DFT results

## HfNbC2 (Imma)
BLYP results
remark: doubtful: it includes the strain energy of another functional's geometry
total-energy difference E − E(ordered R-3m): 6.408 meV/atom

## CrPS4 (C2/m), spin-restricted
rev-vdW-DF2 results
V/N: 17.4 Å³ per atom
observed: CrPS4 (C2): volume = 20.16 Å³/atom (diffraction)